Compound, Symmetry, System, Method, Volume per atom [Å3/atom], experimental value
Kr, Fm-3m, at 3 GPa, r2SCAN+D3(BJ), 33.8, -
TiTa2Mo6, P-31m, -, DFT (PBEsol), 15.8, -
rock-salt NbC, Fm-3m, -, DFT (PBEsol), 11.0, volume = 11.16 Å³/atom (diffraction)
Ni3AgInBi, P-6m2, -, DFT (PBEsol), 15.9, -
Ag2CuSn, Fm-3m, at a pressure of 4 GPa, optB88-vdW, 17.3, -
carbon disulfide (CS2), Pbcn, at a pressure of 0.5 GPa, rVV10, 24.1, -
IrTl2SbO8, Cmmm, -, r2SCAN meta-GGA, 13.0, -
Ba3GaO4F, I4/mcm, -, SevenNet-l3i5 (machine-learned potential), 17.8, -
MoNiAg2Al6, Amm2, at 3 GPa, HISS, 14.6, -
Tl3Bi3Te5Se, Cm, -, HSE06 hybrid DFT, 35.1, -
Pb5ZnSTe5, P3m1, -, PET-OMAD-S (machine-learned potential), 39.0, -
FeAl, Pm-3m, -0.8% biaxial strain in the (111) plane, rev-vdW-DF2, 11.5, unstrained FeAl (Pm-3m): volume = 12.32 Å³/atom (diffraction)